DFT results

Calculations on SrLa2SnO6 in R-3 (on the lattice of CaLa2SnO6) with GW (G0W0 from HSE06) yield a calculated direct band gap of 6.959 eV. Calculations on Cs<sub>2</sub>Cd<sub>2</sub>PBi in P4mm (on the lattice of Cs2Cd2AsBi) with HSE12 (remark: doubtful) yield a calculated direct band gap of 0.610 eV. With r2SCAN, we obtain for SrOs<sub>2</sub>O<sub>6</sub> in P6<sub>3</sub>/mcm (remark: doubtful: the gap is so narrow that the bands may be crossed or inverted) a calculated direct band gap of 0.058 eV. Calculations on CH<sub>3</sub>N<sub>3</sub>O<sub>2</sub>S in P-1 (at 1.5 GPa) with optB86b-vdW yield a calculated direct band gap of 4.165 eV. Calculations on C<sub>10</sub>O<sub>10</sub>Tc<sub>2</sub> in C2/c with HSE12s yield a calculated direct band gap of 3.699 eV. With HSE06, we obtain for 15R-ZnS a calculated direct band gap of 3.438 eV. In experiments on ZnS (F-43m), the band gap is 3.7 eV (295 K, optical transmission). With PBEsol, we obtain for ordered Ba<sub>0.25</sub>Sr<sub>0.25</sub>Ca<sub>0.5</sub>Se<sub>2</sub> in P422 (on the lattice of BaSrCa2Te8) a calculated direct band gap of 1.274 eV. With HSEsol, we obtain for corundum-type Mg<sub>4</sub>Ta<sub>2</sub>O<sub>9</sub> (+2% biaxial strain in the (11-20) plane) a calculated direct band gap of 5.840 eV. With HSE06, we obtain for ordered Mg<sub>0.2</sub>Cd<sub>0.4</sub>Hg<sub>0.4</sub>Te in Imm2 (+1.5% biaxial strain in the (001) plane) a calculated direct band gap of 0.983 eV, an elastic strain energy of 1.896 meV/atom and an average in-plane normal stress (+ tensile, − compressive) of 0.600 GPa. With evGW@r²SCAN, we obtain for S in P3<sub>2</sub>21 (+4.5% biaxial strain in the (11-20) plane) a calculated direct band gap of 4.311 eV. Calculations on SrCu<sub>2</sub>O<sub>2</sub> in I4<sub>1</sub>/amd with evGW0@r²SCAN yield a calculated direct band gap of 2.686 eV. Measurements on it find an optical gap of 3.34 eV (at an unstated temperature, by spectroscopic ellipsometry, on a polycrystal). Calculations on chalcopyrite AgGaS<sub>2</sub> in I-42d (-1.6% biaxial strain in the (110) plane) with RS-DDH yield a calculated direct band gap of 2.243 eV. Experiment gives unstrained AgGaS2 (I-42d) a band gap of 2.7 eV (77 K, photoluminescence excitation). Calculations on GeIF<sub>3</sub> in Cmc2<sub>1</sub> (at 3 GPa) with r²SCAN+D3(BJ) yield a calculated direct band gap of 3.120 eV. Calculations on Pb2Hf2ZrO8 in C2/m with PBEsol yield a calculated direct band gap of 3.388 eV. With r²SCAN+rVV10, we obtain for GeSb<sub>4</sub>S<sub>7</sub> in P-3m1 (+1.5% biaxial strain in the (0001) plane) a calculated direct band gap of 0.517 eV. Calculations on BaHfSe<sub>3</sub> in Amm2 with SCAN0 yield a calculated direct band gap of 2.299 eV and a 50th-percentile optical transition energy of 5.126 eV. With DD-r²SCANH, we obtain for Mg<sub>6</sub>GeO<sub>8</sub> in Fm-3m (+1.6% biaxial strain in the (001) plane) a calculated direct band gap of 7.822 eV. With HSE06, we obtain for Ge2Bi2Te5 in Cm (+0.8% biaxial strain in the (100) plane) a calculated direct band gap of 0.574 eV, an elastic strain energy of 1.047 meV/atom and an average in-plane normal stress (+ tensile, − compressive) of 0.677 GPa. With LAK, we obtain for Mg<sub>2</sub>CdSe<sub>2</sub>Te in Cmc2<sub>1</sub> a calculated direct band gap of 2.767 eV. Calculations on C4H12Br6O4Ta2 in P-1 (at 1.5 GPa) with r²SCAN+D3(BJ)-ATM+SOC yield a calculated direct band gap of 2.804 eV. With HSE06+D3, we obtain for C5BCl2MnO5 in Fdd2 (at 1 GPa) a calculated direct band gap of 5.051 eV. Calculations on C<sub>5</sub>H<sub>5</sub>BO<sub>4</sub> in P2<sub>1</sub>/c with HSE06+D3(BJ) yield a calculated direct band gap of 3.708 eV and a m<sub>h</sub>* (harmonic average over directions) of 2.562 m_e. Calculations on BeCdHgSe3 in Cm with MN12-SX yield a calculated direct band gap of 1.466 eV and a m<sub>h</sub>* (harmonic average over directions) of 0.303 m_e. Calculations on SiHBr<sub>3</sub> in P6<sub>3</sub> with vdW-DF2 yield a calculated direct band gap of 4.110 eV.